Crystal	Symmetry	Case	Method	Calculated smallest direct gap [eV]	observed
ordered Ge$_{1.5}$Si$_{1.5}$N$_4$	Pm, #6	+1.5% uniaxial strain along [100]	HSE06@PBE	4.563	-
HfBa$_2$O$_4$	I4/mmm, #139	at 8 GPa	HSE06@PBE	5.155	-
ordered Ga$_{0.875}$Al$_{0.125}$Sb	Pmm2, #25	-2.4% biaxial strain in the (001) plane	HSE06@PBE	0.921	-
ordered Si$_{0.5}$Sn$_{0.5}$	F-43m, #216	-	GW (G0W0 from PBE)	1.255	-
ordered Sc$_{0.75}$In$_{0.25}$N	Pm-3m, #221	-	LDA	0.559	-
MgSrSe$_2$	P4/mmm, #123	-	PBEsol	0.914	-
wurtzite GaAs	P63mc	+1.2% uniaxial strain along [11-20]	HSE06	0.854	unstrained GaAs (cubic, F-43m): band gap = 1.42 eV (direct)
α-HGaO2	Pnma	-	PBE	3.345	HGaO2 (α, orthorhombic, Pnma): optical gap = 5.27 eV (direct allowed, sol-gel film on quartz annealed at 300 C, UV-VIS absorption)
GeHfO$_3$	I4/m, #87	at 0.5 GPa	PBE	2.138	-
ScNaO$_2$	I4$_1$/amd, #141	at 1.5 GPa	HSE06	5.331	-
ordered Cd$_{0.25}$Zn$_{0.75}$S$_{0.5}$Se$_{0.5}$	R3m, #160	-	HSE06	2.385	-
MgZnO2	P3m1	-	HSE06+D3(BJ)-ATM	3.410	MgZnO2 (alloy, P63mc): band gap = 4.5 eV (film)
ordered PbZr$_{0.5}$Ti$_{0.5}$O$_3$	P4/mmm, #123	at 10 GPa	HSE06	3.328	-
Mg$_2$Sr$_2$Li$_2$O$_5$	P-3m1, #164	-	SCAN	4.054	-
V2MnCoAs2	R3m	-1.5% biaxial strain in the (11-20) plane	HSEsol	1.071	-
cubic ZrSrO$_3$	-	at 7.5 GPa	PBE	3.660	-